{"formula": "BiAu₄In₄Sb₃", "sg": "No. 215", "xc": "AM05", "volume per atom [Å³ per atom]": 25}
{"formula": "NbTe₂Br₂", "sg": "No. 2", "xc": "DD-PBE0", "calculated direct band gap [eV]": 1.169}
{"formula": "TlZnSr₄", "sg": "No. 123", "xc": "AM05", "electronic density of states near the Fermi level (within about 0.2 eV) [states/eV per atom]": 0.692}
{"formula": "Pb2CGe", "sg": "P-4m2", "xc": "DFT (LDA)", "remark": "doubtful: it includes the strain energy of another functional's geometry", "ΔH_f [eV/atom]": 1.0}
{"formula": "InScN₂", "sg": "No. 166", "case": "under 5 GPa", "xc": "DFT-r2SCAN", "ΔV/V_0 [%]": -2.352}
{"formula": "Zr₂Cu₄Se₃S₃", "sg": "No. 8", "xc": "DFT-HSE06", "average distance from S to its 4 nearest neighbors [Å]": 2.406, "average distance from Se to its 4 nearest neighbors [Å]": 2.606}
{"formula": "Pt₃TeSe₅", "sg": "No. 146", "xc": "rVV10", "lowest zone-center optical phonon frequency (negative if imaginary) [cm-1]": 87.31}
{"formula": "Ba₄SeTe₃", "sg": "No. 47", "case": "(001) biaxial strain, ε = -2.4%", "xc": "DFT (LDA)", "volume per atom [Å³ per atom]": 38}
{"formula": "Zn₂WSc₃", "sg": "No. 123", "xc": "DFT-r2SCAN", "lattice parameter a [Å]": 3.238, "cell length c [Å]": 10.60, "density [g/cm³]": 6.716, "mean nearest-neighbour (NN) spacing [Å]": 2.882, "average distance from Sc to its 8 nearest neighbors [Å]": 2.892}
{"formula": "CuVAs", "sg": "No. 129", "xc": "DFT-PBEsol", "electronic density of states near the Fermi level (within about 0.4 eV) [states/eV per atom]": 0.576, "isotropic shear modulus μ (Hill approximation) [GPa]": 48.59, "E_Hill [GPa]": 131.1, "c11 [GPa]": 189.9, "c12 [GPa]": 119.8, "c13 [GPa]": 97.76}
{"formula": "AgCu₃Nb₈", "sg": "No. 107", "xc": "PET-OMAD-S (machine-learned potential)", "transverse sound velocity v_t of the polycrystalline aggregate [km/s]": 2.032, "θ_D from the mean sound velocity [K]": 270.8}
{"formula": "Hg₂MgS₃", "sg": "No. 9", "xc": "DFT-HSE06", "calculated band gap [eV]": 1.6}
{"formula": "CuAg₂W", "sg": "No. 123", "xc": "DFT-PBEsol", "isotropic shear modulus μ (Hill approximation) [GPa]": 55.36, "E_Hill [GPa]": 150.4, "c11 [GPa]": 321.1, "c12 [GPa]": 101.4, "c13 [GPa]": 141.3, "c33 [GPa]": 208.2}
{"formula": "AlSeCl7", "sg": "P1", "case": "at 8 GPa", "xc": "rVV10", "volume per atom [Å³ per atom]": 21, "measured": "AlSeCl7 (P1) at ambient pressure: volume 28.02 Å³/atom (diffraction)"}
{"formula": "NaGeSb", "sg": "No. 160", "xc": "DFT-PBEsol", "remark": "without LO-TO splitting", "highest optical phonon frequency at Γ [cm-1]": 219}
{"formula": "Na2CsNbO4", "sg": "I-42m", "xc": "DFT-r2SCAN", "lowest zone-center optical phonon frequency (negative if imaginary) [cm-1]": 91.46, "direction-averaged optical dielectric constant": 2.832, "long-wavelength index of refraction (isotropic average)": 1.683, "signed birefringence (n_ε − n_ω)": 0.016}
{"formula": "K₄RbCsTe₂H₂", "sg": "No. 139", "case": "uniaxial strain ∥ [110]: -3%", "xc": "AM05", "volume per atom [Å³ per atom]": 33}
{"formula": "Ag₃NbMg₂", "sg": "No. 123", "xc": "DFT-HSE06", "calculated band gap [eV]": 0.0}
{"formula": "FeAlSr₆O₂", "sg": "No. 225", "case": "under uniaxial strain of -1.5% in the [111] direction, other dimensions fixed", "xc": "DFT-r2SCAN", "net magnetization [μB/atom]": 0.1}
{"formula": "aluminum nitride (AlN)", "sg": "No. 136", "case": "(110) biaxial strain, ε = -2%", "xc": "DFT-PBEsol", "lowest zone-center optical phonon frequency (negative if imaginary) [cm-1]": 133.9, "average κ_L at room temperature [W m-1 K-1]": 228.2, "lattice thermal conductivity κ_⊥ (normal to c) at room temperature [W m-1 K-1]": 198.3, "c-axis κ_lat at room temperature [W m-1 K-1]": 287.9, "average lattice thermal conductivity of the isotopically pure crystal at room temperature [W m-1 K-1]": 228.4, "measured": "unstrained AlN (2H, P63mc): thermal conductivity 2.85 W/(cm K), or 285 W/(m K); unstrained AlN (phase not stated): thermal conductivity 180 W/(m K) (ceramic, sintered with 8% Y2O3, yttrium aluminate second phase); unstrained AlN (wurtzite, P63mc): thermal conductivity 2.5 W/(cm K) (single crystal, 300 K)"}
{"formula": "SnMgPb₂Te₄", "sg": "No. 160", "case": "(112̄0) biaxial strain, ε = -1%", "xc": "DFT-PBEsol", "calculated band gap [eV]": 0.2}
{"formula": "PtMo₅", "sg": "No. 65", "xc": "HISS", "calculated band gap [eV]": 0.0}
{"formula": "ZnFe₆Si", "sg": "No. 123", "xc": "PET-OMat-S (machine-learned potential)", "remark": "doubtful: it relaxed to a cell whose proportions differ from the given one's by over 8%", "ΔH_f [eV/atom]": -0.1}
{"formula": "CrTiSi₃C₅", "sg": "No. 156", "xc": "MS2", "conduction-band effective mass [mₑ]": 0.72}
{"formula": "IrGe", "sg": "No. 129", "xc": "DFT-PBEsol", "basal-plane resistivity scaling figure of merit (ρ_0λ) [10⁻¹⁶ Ω m²]": 6.422, "ρλ along the c-axis [10⁻¹⁶ Ω m²]": 16.40}
{"formula": "Zr₂N₂O", "sg": "No. 139", "xc": "TASK", "remark": "doubtful", "conduction-band effective mass [mₑ]": 0.38}
{"formula": "CdZnAgTi", "sg": "No. 99", "xc": "DFT-PBEsol", "electronic density of states near the Fermi level (within about 0.2 eV) [states/eV per atom]": 0.692, "Fermi-surface average of v_F [10⁵ m/s]": 4.082, "isotropic shear modulus μ (Hill approximation) [GPa]": 42.98, "E_Hill [GPa]": 114.0, "c11 [GPa]": 160.4, "c12 [GPa]": 73.80}
{"formula": "Al₂CuNiCo", "sg": "No. 156", "case": "shear strain of +1.5% between the [0001] and [11̄00] directions", "xc": "DFT-PBEsol", "lowest zone-center optical phonon frequency (negative if imaginary) [cm-1]": 139.7}
{"formula": "ZGP (ZnGeP₂)", "sg": "No. 115", "xc": "DFT-HSE06", "calculated band gap [eV]": 1.0, "measured": "ZnGeP2 (chalcopyrite, I-42d): band gap 2.1 eV"}
{"formula": "Pb₅S₃Se₂", "sg": "No. 166", "xc": "DFT-PBEsol", "ΔH_f [eV/atom]": -0.6}
{"formula": "K2PdCl3Br", "sg": "Amm2", "xc": "vdW-DF-cx", "frequency of the highest optical mode at Γ in the computed cell [cm-1]": 324.3}
{"formula": "zinc-blende magnesium telluride", "case": "under uniaxial strain of +2% in the [001] direction, other dimensions fixed", "xc": "DFT-HSE06", "calculated direct band gap [eV]": 3.134, "measured": "unstrained MgTe (F-43m): band gap 3.6 eV"}